Computed values

Formula  Symmetry  Theory  Volume [Å³/atom]  experimental value
HgC4H10S2  C2/c  r²SCAN+D4  10.7  volume = 11.49 Å³/atom (294 K, diffraction)
orthorhombic RhNi3La4  Pmm2, no. 25  r2SCAN  23.0  -
rhombohedral SnIn2ZnO6  R3, no. 146  r²SCAN+rVV10  11.9  -
rhombohedral Ag3K3Sb2  R-3m, no. 166  r²SCAN+rVV10  30.1  -
CsBO2  R-3c  r2SCAN  18.9  volume = 18.71 Å³/atom (diffraction)
double perovskite NbInBa2O6  -  r2SCAN  14.3  -
orthorhombic Zn2BaO3  Immm, no. 71  r2SCAN  13.3  -
V3BO6  Pnma  r²SCAN+U  9.7  -
rhombohedral In3ScS6  R3, no. 146  r²SCANh  21.9  -
cubic SnTiF6  Fm-3m, no. 225  r2SCAN  19.4  -
tetragonal Ga3Ir  P42/mnm, no. 136  r2SCAN  17.6  -
orthorhombic V2CaO5  Pmmn, no. 59  r²SCAN+U+rVV10  12.2  -